{"formula": "cubic CsPbCl3", "sg": "Pm-3m", "observed": "shear modulus 5.67 GPa (cubic perovskite, single crystal, 323 K, isotropic Hill average from single-crystal elastic constants, ultrasonic pulse), Poisson's ratio 0.373 (cubic perovskite, single crystal, 323 K, isotropic Hill average from single-crystal elastic constants, ultrasonic pulse), density 4.168 g/cm³ (cubic perovskite, 323 K, X-ray density), bulk modulus 20.5 GPa (cubic perovskite, 323 K, adiabatic, from single-crystal constants, pulse ultrasonic elastic constants)", "xc": "r²SCAN+rVV10", "shear modulus [GPa]": 11.0, "Young's modulus [GPa]": 29.1, "Poisson ratio": 0.32, "density [g/cm³]": 4.16, "hydrostatic bulk modulus [GPa]": 26.6, "universal anisotropy index": 4.0}
{"formula": "Mn5Ga2Al", "sg": "I4/mmm", "xc": "r2SCAN meta-GGA", "net magnetic moment [μB/atom]": 0.00}
{"formula": "ZrTa14W", "sg": "Cmmm", "xc": "r2SCAN meta-GGA", "calculated band gap [eV]": 0.00}
{"formula": "LiMg2Ga", "sg": "Fm-3m", "xc": "r2SCAN meta-GGA", "mean Bader charge (Li) [e]": 0.84, "mean Bader charge (Mg) [e]": 1.41, "mean Bader charge (Ga) [e]": -3.65}
{"formula": "Na2CaPbCl8", "sg": "P2/m", "xc": "r²SCAN+rVV10", "distance to the next valence band [eV]": 0.18}
{"formula": "Fr2TlCuI6", "sg": "Fm-3m", "xc": "HSE06 hybrid DFT", "calculated band gap with spin-orbit coupling [eV]": 0.00}
{"formula": "Ca2IrPtZn", "sg": "Imm2", "xc": "r2SCAN meta-GGA", "interband ε2 (3 eV)": 10, "interband ε2 (5 eV)": 5.4}
{"formula": "Cd4MnSeS4", "sg": "I-4", "xc": "r²SCAN+rVV10", "formation energy [eV/atom]": -0.82}
{"formula": "La2RhPd", "sg": "Amm2", "xc": "r2SCAN meta-GGA", "absorption of a small sphere in water (400 to 700 nm) [μm²/μm³]": 15, "absorption of a small sphere in water (700 to 1350 nm) [μm²/μm³]": 5.4}
{"formula": "SrAg2NiF6", "sg": "P21/c", "xc": "HSE06 hybrid DFT", "sizes of the largest moments within atomic spheres (Ni) [μB]": 1.76}
{"formula": "C19H18O2", "sg": "Cc", "xc": "r²SCAN+rVV10 shifted to the HSE06 gap", "refractive index at long wavelengths": 1.81, "electronic permittivity": 3.29, "refractive index at 589 nm": 1.88, "birefringence at long wavelengths": 0.269, "birefringence at 589 nm": 0.313, "Abbe number": 17}
{"formula": "α-ReO2", "observed": "ReO2 (Pbcn): volume 10.41 Å³/atom (diffraction)", "xc": "r2SCAN meta-GGA", "volume [Å³/atom]": 10.8}
{"formula": "CaAg2MgF6", "sg": "P21/c", "xc": "r²SCAN shifted to the HSE06 gap", "onset of direct absorption at 1 per μm [eV]": 5.04, "calculated onset above band gap [eV]": 0.75, "onset of direct absorption at 10 per μm [eV]": 7.07, "direct absorption at 589 nm [per μm]": 0.00, "efficiency of an ideal solar cell 0.5 μm thick by direct absorption [%]": 0.0}
{"formula": "TlBaSeBr", "sg": "R-3m", "xc": "r²SCAN+rVV10 shifted to the HSE06 gap", "refractive index at long wavelengths": 2.32, "electronic permittivity": 5.36, "refractive index at 589 nm": 2.53, "birefringence at long wavelengths": 0.032, "birefringence at 589 nm": 0.008, "onset of direct absorption at 1 per μm [eV]": 2.70}
{"formula": "AgMnP2Se6", "sg": "C2", "xc": "r²SCAN+rVV10", "net magnetic moment [μB/atom]": 0.40}
{"formula": "C18H15NO5", "sg": "Cc", "xc": "r²SCAN+rVV10", "electrons per atom (filled shells, N 2p)": 3.7, "band centre from the valence band top (filled shells, N 2p) [eV]": -5.24}
{"formula": "GaSi3C3N", "sg": "Pm", "xc": "r²SCAN + SOC", "valence spin splitting [meV]": 0.00, "conduction spin splitting [meV]": 1}
{"formula": "C28H30N4NiO8", "sg": "P-1", "xc": "r²SCAN+rVV10", "nearest neighbours (N–Ni) [Å]": 2.06}
{"formula": "In2SnSe", "sg": "I-42d", "xc": "r²SCAN+rVV10", "formation energy [eV/atom]": -0.28}
{"formula": "BaGaBi2", "sg": "P4/mmm", "xc": "r²SCAN+rVV10", "unscreened plasma energy of free electrons [eV]": 5.69, "least unscreened plasma energy over polarisations [eV]": 3.14, "lowest plasmon [eV]": 10.85, "plasmonic quality −ε1/ε2 at 633 nm": 0.77, "sunlight absorbed by an opaque piece [%]": 28, "daylight through a 10 nm film [%]": 24}
{"formula": "NaPdIO6", "sg": "P-31c", "xc": "r²SCAN + SOC", "valence spin splitting [meV]": 0.00, "valence spin splitting coefficient α [eV Å]": 0.00, "conduction spin splitting [meV]": 0.00, "conduction spin splitting coefficient α [eV Å]": 0.00}
{"formula": "YSb3O9", "sg": "Cmcm", "xc": "r2SCAN meta-GGA", "volume [Å³/atom]": 12.7}
{"formula": "NiZrTeO6", "sg": "P-31c", "xc": "r²SCAN+U", "sizes of spin moments (with spin-orbit coupling, Ni) [μB]": 1.76}
{"formula": "Ra2LuSbO6", "sg": "Fm-3m", "xc": "r2SCAN meta-GGA", "electron density of states mass [m_e]": 0.33, "effective density of conduction states at 300 K [per cm³]": 4.9e+18, "distance to the next conduction band [eV]": 1.89, "hole mass [m_e]": 2.9, "hole density of states mass [m_e]": 13, "effective density of valence states at 300 K [per cm³]": 1.2e+21}